Simulation summary

We ran r²SCAN and r²SCAN+rVV10 on rock-salt RbCl and found that its optical permittivity ε$_{opt}$ is 2.28, its phonon contribution to the static permittivity is 2.29, its optical index n is 1.51, its birefringence magnitude is 0.000, its reflectance in the transparent region below the gap is 0.041 and its electronic polarizability α$_{e}$ is 5.00 Å³ per formula unit. In the lab, RbCl (Fm-3m) shows an electronic permittivity of 2.2 (NaCl type, infrared reflectivity oscillator fit) and a refractive index of 1.493 (cubic, at 589 nm, 298 K). When Sr$_{3}$PdGa$_{10}$O$_{20}$ (space group C2/m) is calculated with HSE06 hybrid DFT, the optical permittivity ε$_{opt}$ is 3.45, the optical index n is 1.86, the birefringence magnitude is 0.090, the reflectance in the transparent region below the gap is 0.090 and the electronic polarizability α$_{e}$ is 47.2 Å³ per formula unit. When Rb$_{4}$Nb$_{2}$Si$_{8}$O$_{23}$ (space group P$\bar{1}$) is calculated with r2SCAN meta-GGA, the optical permittivity ε$_{opt}$ is 2.68, the phonon contribution to the static permittivity is 5.85, the optical index n is 1.64, the birefringence magnitude is 0.028, the reflectance in the transparent region below the gap is 0.058 and the electronic polarizability α$_{e}$ is 46.9 Å³ per formula unit. We ran HSE06 hybrid DFT on Mg$_{2}$HgCdSe$_{4}$ (space group I$\bar{4}$2m) and found that its optical permittivity ε$_{opt}$ is 5.59, its optical index n is 2.36, its birefringence magnitude is 0.031, its reflectance in the transparent region below the gap is 0.164 and its electronic polarizability α$_{e}$ is 31.5 Å³ per formula unit. We ran r2SCAN meta-GGA on pyrochlore Cd$_{2}$Sb$_{2}$O$_{7}$ and found that its optical permittivity ε$_{opt}$ is 4.23, its phonon contribution to the static permittivity is 9.11, its optical index n is 2.06, its birefringence magnitude is 0.000, its reflectance in the transparent region below the gap is 0.119 and its electronic polarizability α$_{e}$ is 16.9 Å³ per formula unit. We ran HSE06 hybrid DFT on CaMoO$_{4}$ (space group C2/m) and found that its optical permittivity ε$_{opt}$ is 2.85, its optical index n is 1.69, its birefringence magnitude is 0.021, its reflectance in the transparent region below the gap is 0.065 and its electronic polarizability α$_{e}$ is 9.13 Å³ per formula unit. In the lab, CaMoO4 (powellite, I41/a) shows a size of the birefringence of 0.011 (at 589 nm). In the lab, CaMoO4 (powellite, tetragonal, I41/a) shows a refractive index of 1.974 (at 589 nm). When SrHfF$_{6}$ (space group P2$_{1}$/c) is calculated with r2SCAN meta-GGA, the optical permittivity ε$_{opt}$ is 2.12, the phonon contribution to the static permittivity is 5.11, the optical index n is 1.46, the birefringence magnitude is 0.024, the reflectance in the transparent region below the gap is 0.034 and the electronic polarizability α$_{e}$ is 8.31 Å³ per formula unit. When SrBiO(BO$_{3}$) (space group P2$_{1}$/c) is calculated with HSE06 hybrid DFT, the optical permittivity ε$_{opt}$ is 3.66, the optical index n is 1.91, the birefringence magnitude is 0.113, the reflectance in the transparent region below the gap is 0.098 and the electronic polarizability α$_{e}$ is 11.3 Å³ per formula unit. We ran r2SCAN meta-GGA on LuTa$_{7}$O$_{19}$ (space group P$\bar{6}$c2) and found that its optical permittivity ε$_{opt}$ is 5.06, its phonon contribution to the static permittivity is 35.6, its optical index n is 2.25, its birefringence magnitude is 0.059, its reflectance in the transparent region below the gap is 0.148 and its electronic polarizability α$_{e}$ is 45.5 Å³ per formula unit. When InCrTeO$_{6}$ (space group P$\bar{3}$1c) is calculated with HSE06 hybrid DFT, the optical permittivity ε$_{opt}$ is 4.13, the optical index n is 2.03, the birefringence magnitude is 0.170, the reflectance in the transparent region below the gap is 0.116 and the electronic polarizability α$_{e}$ is 12.6 Å³ per formula unit. When LiCrSi$_{2}$O$_{6}$ pyroxene (space group C2/c) is calculated with r²SCAN+U and HSE06, the optical permittivity ε$_{opt}$ is 3.11, the phonon contribution to the static permittivity is 4.91, the optical index n is 1.76, the birefringence magnitude is 0.011, the reflectance in the transparent region below the gap is 0.076 and the electronic polarizability α$_{e}$ is 10.1 Å³ per formula unit. When NaSbO3 (space group Fd-3m) is calculated with r2SCAN meta-GGA, the optical permittivity ε$_{opt}$ is 3.19, the phonon contribution to the static permittivity is 6.79, the optical index n is 1.79, the birefringence magnitude is 0.000, the reflectance in the transparent region below the gap is 0.079 and the electronic polarizability α$_{e}$ is 6.80 Å³ per formula unit. When NaSbO3 (R-3) is measured, the refractive index is 1.75 (powder, commercial grade, about 95% pure) and the size of the birefringence is 0.21 (at 589 nm, optically negative, rotary compensator). When CsCeS2 (space group R-3m) is calculated with HSE06 hybrid DFT, the optical permittivity ε$_{opt}$ is 4.38, the optical index n is 2.09, the birefringence magnitude is 0.145, the reflectance in the transparent region below the gap is 0.125 and the electronic polarizability α$_{e}$ is 15.9 Å³ per formula unit. When Nd$_{3}$TaO$_{7}$ (space group C222$_{1}$) is calculated with HSE06 hybrid DFT, the optical permittivity ε$_{opt}$ is 4.08, the optical index n is 2.02, the birefringence magnitude is 0.034, the reflectance in the transparent region below the gap is 0.114 and the electronic polarizability α$_{e}$ is 19.5 Å³ per formula unit. When monoclinic LiVO$_{3}$ is calculated with HSE06 hybrid DFT, the optical permittivity ε$_{opt}$ is 3.48, the optical index n is 1.86, the birefringence magnitude is 0.150, the reflectance in the transparent region below the gap is 0.091 and the electronic polarizability α$_{e}$ is 6.27 Å³ per formula unit. When Li$_{4}$Ta$_{3}$NbO$_{12}$ (space group R3) is calculated with r2SCAN meta-GGA, the optical permittivity ε$_{opt}$ is 4.72, the phonon contribution to the static permittivity is 33.2, the optical index n is 2.17, the birefringence magnitude is 0.004, the reflectance in the transparent region below the gap is 0.137 and the electronic polarizability α$_{e}$ is 27.8 Å³ per formula unit. When Sr$_{4}$Sn$_{3}$O$_{10}$ (space group I4/mmm) is calculated with r2SCAN meta-GGA, the optical permittivity ε$_{opt}$ is 3.77, the phonon contribution to the static permittivity is 24.2, the optical index n is 1.94, the birefringence magnitude is 0.006, the reflectance in the transparent region below the gap is 0.102 and the electronic polarizability α$_{e}$ is 27.2 Å³ per formula unit. When rhombohedral BiAlO$_{3}$ is calculated with HSE06 hybrid DFT, the optical permittivity ε$_{opt}$ is 5.21, the optical index n is 2.28, the birefringence magnitude is 0.048, the reflectance in the transparent region below the gap is 0.153 and the electronic polarizability α$_{e}$ is 7.76 Å³ per formula unit. When Pd(AsF$_{6}$)$_{2}$ (space group P$\bar{1}$) is calculated with r²SCAN and r²SCAN+rVV10, the optical permittivity ε$_{opt}$ is 2.43, the phonon contribution to the static permittivity is 1.75, the optical index n is 1.56, the birefringence magnitude is 0.136, the reflectance in the transparent region below the gap is 0.048 and the electronic polarizability α$_{e}$ is 14.7 Å³ per formula unit. We ran HSE06 hybrid DFT on CsSiB$_{3}$O$_{7}$ (space group Pna2$_{1}$) and found that its optical permittivity ε$_{opt}$ is 2.36, its optical index n is 1.54, its birefringence magnitude is 0.050, its reflectance in the transparent region below the gap is 0.045 and its electronic polarizability α$_{e}$ is 12.1 Å³ per formula unit. When RbScHBP2O9 (space group P-1) is calculated with r2SCAN meta-GGA, the optical permittivity ε$_{opt}$ is 2.66, the phonon contribution to the static permittivity is 4.00, the optical index n is 1.63, the birefringence magnitude is 0.030, the reflectance in the transparent region below the gap is 0.057 and the electronic polarizability α$_{e}$ is 15.8 Å³ per formula unit. We ran r²SCAN+U and HSE06 on BaFe2(PO4)2 (space group P1) and found that its optical permittivity ε$_{opt}$ is 3.12, its phonon contribution to the static permittivity is 6.84, its optical index n is 1.77, its birefringence magnitude is 0.085, its reflectance in the transparent region below the gap is 0.077 and its electronic polarizability α$_{e}$ is 16.0 Å³ per formula unit. When grumiplucite (Bi$_{2}$HgS$_{4}$) (space group C2/m) is calculated with r²SCAN and r²SCAN+rVV10, the optical permittivity ε$_{opt}$ is 10.0, the phonon contribution to the static permittivity is 34.9, the optical index n is 3.16, the birefringence magnitude is 0.285, the reflectance in the transparent region below the gap is 0.270 and the electronic polarizability α$_{e}$ is 31.8 Å³ per formula unit. When InZrF5 (space group P21/c) is calculated with HSE06 hybrid DFT, the optical permittivity ε$_{opt}$ is 3.06, the optical index n is 1.75, the birefringence magnitude is 0.054, the reflectance in the transparent region below the gap is 0.074 and the electronic polarizability α$_{e}$ is 10.3 Å³ per formula unit.